Calculated properties

r2SCAN run on AgCuAl2 [Pmm2, no. 25], +1.5% uniaxial strain along [001] finished: lattice parameter a = 2.847 angstrom, b lattice parameter = 4.203 angstrom, lattice parameter c = 4.993 angstrom, density = 6.263 g/cm³, nearest-neighbor distance averaged over all atoms = 2.659 angstrom, shortest Ag–X distance (X in the first shell) = 2.701 angstrom
PBE+D3(BJ) run on GaTaAs2I2 [Pm, no. 6], at 1 GPa finished: lattice parameter a = 5.997 angstrom, b lattice parameter = 3.719 angstrom, lattice parameter c = 6.711 angstrom, density = 7.267 g/cm³, nearest-neighbor distance averaged over all atoms = 2.656 angstrom
PBE run on CoNi3O4 [Cmmm], +1% uniaxial strain along [001] finished: lattice parameter a = 6.000 angstrom, b lattice parameter = 8.392 angstrom, lattice parameter c = 3.026 angstrom, density = 6.518 g/cm³, nearest-neighbor distance averaged over all atoms = 2.096 angstrom, shortest Co–X distance (X in the first shell) = 2.090 angstrom
PBEsol run on BiOF [R-3m, no. 166] finished: lattice parameter a = 3.966 angstrom, lattice parameter c = 20.17 angstrom, density = 8.848 g/cm³, nearest-neighbor distance averaged over all atoms = 2.330 angstrom, shortest Bi–X distance (X in the first shell) = 2.247 angstrom, longest Bi–neighbour distance in the first coordination sphere = 2.794 angstrom [experiment: BiOF (E0_1 type, P4/nmm): density 9.1 g/cm³]
rev-vdW-DF2 run on AlBN2 [P3m1, no. 156] finished: lattice parameter a = 2.786 angstrom, lattice parameter c = 13.99 angstrom, density = 3.484 g/cm³, nearest-neighbor distance averaged over all atoms = 1.670 angstrom, shortest Al–X distance (X in the first shell) = 1.803 angstrom, longest Al–neighbour distance in the first coordination sphere = 1.888 angstrom
PBEsol run on SnSi [Pmma, no. 51], -3% biaxial strain in the (010) plane finished: lattice parameter a = 4.121 angstrom, b lattice parameter = 4.305 angstrom, lattice parameter c = 11.69 angstrom, density = 4.703 g/cm³, nearest-neighbor distance averaged over all atoms = 2.529 angstrom, shortest Si–X distance (X in the first shell) = 2.395 angstrom
LDA run on AlInN2 [R-3m], +1.5% uniaxial strain along [0001] finished: lattice parameter a = 3.046 angstrom, lattice parameter c = 15.39 angstrom, density = 6.841 g/cm³, nearest-neighbor distance averaged over all atoms = 2.131 angstrom, shortest Al–X distance (X in the first shell) = 2.080 angstrom, longest Al–neighbour distance in the first coordination sphere = 2.080 angstrom
r²SCAN+rVV10 run on MgCdPb2O4 [I4mm, no. 107] finished: lattice parameter a = 5.760 angstrom, lattice parameter c = 25.35 angstrom, density = 7.288 g/cm³, nearest-neighbor distance averaged over all atoms = 2.174 angstrom
PBE run on Ta2Nb2CuAgAl10 [I4/mmm, no. 139], +1% biaxial strain in the (001) plane finished: lattice parameter a = 5.537 angstrom, lattice parameter c = 17.16 angstrom, density = 6.242 g/cm³, nearest-neighbor distance averaged over all atoms = 2.754 angstrom, shortest Nb–X distance (X in the first shell) = 2.769 angstrom, longest Nb–neighbour distance in the first coordination sphere = 2.962 angstrom
PBE+D3(BJ) run on ZrTe2 [P-3m1], +1% biaxial strain in the (0001) plane finished: lattice parameter a = 3.904 angstrom, lattice parameter c = 6.487 angstrom, density = 6.718 g/cm³, nearest-neighbor distance averaged over all atoms = 2.887 angstrom, shortest Te–X distance (X in the first shell) = 2.887 angstrom, longest Te–neighbour distance in the first coordination sphere = 2.887 angstrom [experiment: unstrained ZrTe2 (P-3m1): a = 3.945, c = 6.624 Å, density 6.38 g/cm³]
PBE+U run on LiMn2PbF9 [C2/c, no. 15] finished: lattice parameter a = 6.802 angstrom, b lattice parameter = 13.97 angstrom, lattice parameter c = 7.637 angstrom, conventional-cell β = 90.90 degrees
r2SCAN run on In4P2AsSb [Pm], +1.5% uniaxial strain along [001] finished: lattice parameter a = 7.506 angstrom, b lattice parameter = 4.301 angstrom, lattice parameter c = 7.626 angstrom, density = 5.156 g/cm³, nearest-neighbor distance averaged over all atoms = 2.613 angstrom, shortest As–X distance (X in the first shell) = 2.618 angstrom
PBE run on Ge2SSe, nanosheet finished: lattice parameter a = 3.825 angstrom, nearest-neighbor distance averaged over all atoms = 2.468 angstrom, height difference Δz between the highest and lowest atoms = 2.493 angstrom
PBEsol run on Ru2RhPt [P3m1, no. 156], -3.6% uniaxial strain along [1-100] finished: lattice parameter a = 2.640 angstrom, lattice parameter c = 17.61 angstrom, density = 15.26 g/cm³, nearest-neighbor distance averaged over all atoms = 2.614 angstrom, shortest Ru–X distance (X in the first shell) = 2.580 angstrom, longest Ru–neighbour distance in the first coordination sphere = 2.747 angstrom
PBEsol run on FeAu7 [I4/mmm], -1% uniaxial strain along [110] finished: lattice parameter a = 5.694 angstrom, lattice parameter c = 8.162 angstrom, density = 18.01 g/cm³, nearest-neighbor distance averaged over all atoms = 2.847 angstrom, shortest Fe–X distance (X in the first shell) = 2.847 angstrom, longest Fe–neighbour distance in the first coordination sphere = 2.875 angstrom
PBEsol run on Au3CuSn4 [P-3m1, no. 164], +2.4% uniaxial strain along [1-100] finished: lattice parameter a = 4.339 angstrom, lattice parameter c = 10.80 angstrom, density = 10.87 g/cm³, nearest-neighbor distance averaged over all atoms = 2.720 angstrom, shortest Cu–X distance (X in the first shell) = 2.584 angstrom, longest Cu–neighbour distance in the first coordination sphere = 2.767 angstrom